hexagonal ordered HfAs0.5P0.5(11-20) slab [P6_3/mmc], thickness t = 9.2 Å; DFT-LDA; WF 4.2 eV
monoclinic YRuO4 [P2_1/c]; DFT (r2SCAN); minimum atomic pair distance r_min 1.878 Å
orthorhombic ordered Ag2Al0.5Ga0.5 [Pmc2_1]; WC (remark: doubtful: it includes the strain energy of another functional's geometry); enthalpy of formation -0.1 eV atom⁻¹
Ga4Al4N7P [Pm], Ge substituting for Al (site 1 of 4), 1 in 8; DFT (r2SCAN); energy of substitution 3.6 eV
trigonal Pd2In3 [P-3m1], Mn-for-Pd substitution (MnPd), 1 out of 12; DFT (r2SCAN); net μ_spin per cell 3.873 Bohr magnetons; highest spin moment of any atom 4.019 Bohr magnetons
rock-salt NiO; hybrid DFT (HSE06) (remark: not the ground state); highest spin moment of any atom 1.741 Bohr magnetons [observed: ordered moment 1.9 μB (rhombohedrally distorted rocksalt, antiferromagnetic, for Ni, 7.7 K, neutron powder diffraction)]
rhombohedral NiO2 [R-3m], freestanding sheet, thickness of 3 layers; LAK; hole eff. mass (directional harmonic avg.) 3.162 m₀
orthorhombic CsMg2Zn2As3 [Pmmm], neutral vacant Mg site (VMg), 32-atom host supercell, chemical potentials taken from the elemental phases; mBEEF (remark: doubtful: it includes the strain energy of another functional's geometry); ΔEf 3.0 eV
monoclinic Fe10Si(100) slab [C2/m], thickness t = 5.0 Å; PBEsol+DMFT; largest screened d-shell local moment in the paramagnetic phase 2.706 Bohr magnetons; largest instantaneous d-electron local moment 2.867 Bohr magnetons
monoclinic V9W(010) slab [P2_1/m], thickness t = 8.4 Å; hybrid DFT (HSE06) (remark: doubtful: it includes the strain energy of another functional's geometry); surface energy per unit area 2.7 J/m^2
monoclinic NbMo5(010) slab [C2/m], thickness t = 4.5 Å; DFT (r2SCAN); WF 4.4 eV
cubic RhZn7 [Fm-3m], Ir-for-Rh substitution (IrRh), 1 out of 4; DFT (PBEsol); energy of substitution 0.5 eV
Zr4TiN5 [R-3m], Hf substituting for Zr (site 2 of 2), 25% Hf; DFT (r2SCAN); a 3.193 Å; lattice parameter c 38.98 Å; mean dopant–neighbour distance over the 6 closest atoms 2.230 Å; atomic volume change ΔΩ/Ω0 -0.887 %
tetragonal ZrSnSiGeO8 [I-4m2]; SevenNet-0 (machine-learned potential); B0 187 GPa
orthorhombic HfTiNbSi6(110) slab [Imm2], thickness t = 9.1 Å; DFT-LDA; density of states within about 0.2 eV of the Fermi energy 0.547 states/eV per atom
beta-WB(100) slab [Cmcm], thickness t = 9.5 Å; DFT (PBEsol); density of states within about 0.2 eV of the Fermi energy 0.443 states/eV per atom
TiSn2Pt2Se10 [C2/m], sheet, 2 layers; r²SCAN+D3(BJ)-ATM; electron affinity χ 5.4 eV
Fr4Mg2Se3S [Cm]; hybrid DFT (HSE06); mixing energy relative to Fr2MgS2 and Fr2MgSe2 in the Ibam structure 0.645 meV atom⁻¹
tetragonal Pd2Ni(100) slab [I4/mmm], thickness t = 5.4 Å; DFT (r2SCAN); average nearest-neighbor distance ⟨dNN⟩ 2.460 Å; geometric slab thickness excluding atomic radii 4.026 Å; minimum atomic pair distance r_min 2.298 Å
hexagonal Ni2Ge [P-62m], neutral vacant Ge site (VGe) (site 1 of 2), 27-atom host supercell; r²SCAN+rVV10+SOC; density of states within about 0.4 eV of the Fermi energy 0.710 states/eV per atom
orthorhombic Ta8In2SnPbC4 [Imm2]; SevenNet-l3i5 (machine-learned potential); atomic volume 16 A^3/atom
MnO2, film with its surfaces parallel to the (001) planes, approximately 10 Å thick, with S on the outermost O sites; DFT (PBEsol); WF 5.8 eV
Nb3CN2 [Cmc21], neutral Nb vacancy (next to 1 C and 5 N), 24-atom cell, from the pure elements; hybrid DFT (HSE06) (remark: doubtful: it includes the strain energy of another functional's geometry); ΔEf 3.4 eV
La2Cu9Mn3P7 [P-6], As substituting for P (next to 3 Cu and 6 Mn), 1 in 14; DFT (r2SCAN) (remark: not the ground state); a 9.645 Å; lattice parameter c 3.905 Å; mean dopant–neighbour distance over the 9 closest atoms 2.636 Å; atomic volume change ΔΩ/Ω0 0.739 %
Y5N [R-3m], (11-20) surface, 5.2 Å film; HSEsol; density of states within about 0.2 eV of the Fermi energy 1.220 states/eV per atom
tetragonal Ba2Ni3PdP8 [P-4m2]; PET-OMat-S (machine-learned potential); atomic volume 18 A^3/atom
orthorhombic Mn3Fe2Co3 [Pmm2]; MACE-MPA-0 (machine-learned potential); B0 152 GPa
monoclinic Hf2Zr2GaSi [C2]; HISS; computed energy gap 0.0 eV
PuOCl [P4/nmm], (100) surface, 9.8 Å film; DFT (PBEsol) (remark: doubtful); WF 3.3 eV
monoclinic ScHf2ZrN4 [P2/m], O-for-N substitution (ON) (next to 3 Hf, 1 Sc and 2 Zr), 1 out of 16; r²SCAN+D3(BJ)-ATM; energy of substitution -1.3 eV
tetragonal Co2CuAl4(101) slab [I4/mmm], thickness t = 11.0 Å; DFT (r2SCAN); density of states within about 0.2 eV of the Fermi energy 0.587 states/eV per atom; spin polarization around the Fermi energy -28.02 %; highest spin moment of any atom 1.804 Bohr magnetons
monoclinic ordered Zr0.5Ti0.5Se2 [P2/m], Ga-for-Ti substitution (GaTi), 1 out of 4; optB86b-vdW (remark: doubtful: it includes the strain energy of another functional's geometry); energy of substitution 2.9 eV